Simulation summary

| Compound | Space group | Case | Theory | Remark | Result | measured |
|---|---|---|---|---|---|---|
| Ti<sub>2</sub>MnFe<sub>9</sub>N<sub>3</sub> | P-3m1 | - | rSCAN | doubtful: it includes the strain energy of another functional's geometry | mixing enthalpy with respect to Pm-3m MnFe<sub>3</sub>N and Pm-3m TiFe<sub>3</sub>N 26.52 meV atom⁻¹ | - |
| SiGe | C2/c | - | HSE06@PBE | - | calculated E<sub>g</sub> 1.05 eV | Si0.5Ge0.5 (alloy, amorphous): optical gap 1.43 eV (film, hydrogenated a-Si,Ge:H, about 50 at.% Ge, magnetron sputtered, Tauc plot) |
| RhCo<sub>2</sub>Ni<sub>2</sub> | Immm | - | MACE-MPA-0 (machine-learned potential) | - | V/N 11.8 Å^3/atom | - |
| MgZn5Te6 | P1 | neutral Zn vacancy (site 2 of 5), 24-atom cell | DFT-PBE | doubtful: the moment doesn't fit the electron count, so bands are partly filled on this k-mesh | cell spin magnetic moment 0.561 μ_B; largest local magnetic moment (spin contribution) 0.134 μ_B | - |
| NaLi<sub>3</sub>I<sub>4</sub> | Pm-3m | - | DFT-PBE | - | Debye temperature from elastic constants 190.8 K | - |
| GaAl5As6 | Pmm2 | Sb substituting for As (site 2 of 4), 1 in 12 | DFT-PBEsol | - | ΔE<sub>sub</sub> 0.71 eV | - |
| α-Si3N4 | P31c | B substituting for Si (site 2 of 2), 1 in 12 | DFT-PBEsol | - | lattice parameter a 7.713 Å; unit cell dimension c 5.555 Å; ⟨d⟩ from the doped site to its 4 NNs 1.599 Å; relative variation of the volume per atom -2.734 % | - |
| HfS2 | - | sheet | DFT-PBE | - | E<sub>vac</sub> − E<sub>VBM</sub> 6.42 eV | - |
| NiCuAl<sub>2</sub> | P4/mmm | (110) surface plane, 4.1 Å slab | revPBE | - | D(E) averaged from about 0.2 eV below to about 0.2 eV above E<sub>F</sub> 0.370 states/eV per atom | - |
| AuAgSn<sub>2</sub> | P-3m1 | (10-10) surface plane, 14.9 Å slab | DFT-PBEsol | doubtful: it includes the strain energy of another functional's geometry | specific surface energy 0.76 J m⁻² | - |
| La<sub>2</sub>Pd<sub>4</sub>AsP<sub>3</sub> | Amm2 | - | SevenNet-0 (machine-learned potential) | - | ΔE<sub>f</sub> -1.00 eV/atom | - |
| NaYbS<sub>2</sub> | R-3m | - | LAK | 4f levels left out | calculated E<sub>g</sub> 3.08 eV | band gap 2.7 eV (optical absorption) |
| PtCdAl2 | P-3m1 | (10-10) surface, 14.2 Å film | DFT-PBEsol | - | specific surface energy 0.98 J m⁻² | - |
| Ga<sub>2</sub>Al<sub>4</sub>P<sub>3</sub>Sb<sub>3</sub> | Pm | - | DFT-PBEsol | - | conduction-band effective mass 0.16 m₀ | - |
| TiNiSi<sub>2</sub> | - | (100)-oriented slab, roughly 8 angstroms thick, using the ordered phase's crystallographic axes | DFT-PBE | - | lattice parameter a 4.986 Å; length of lattice vector b 5.524 Å; average nearest-neighbor distance 2.403 Å; height difference Δz between the highest and lowest atoms 5.983 Å | - |
| monoclinic Ga<sub>2</sub>O<sub>3</sub> | - | (100) surface plane, 11.8 Å slab | DFT-PBE | - | EA 4.47 eV | electron affinity 4 eV (single crystal, (100) face, photoemission spectroscopy) |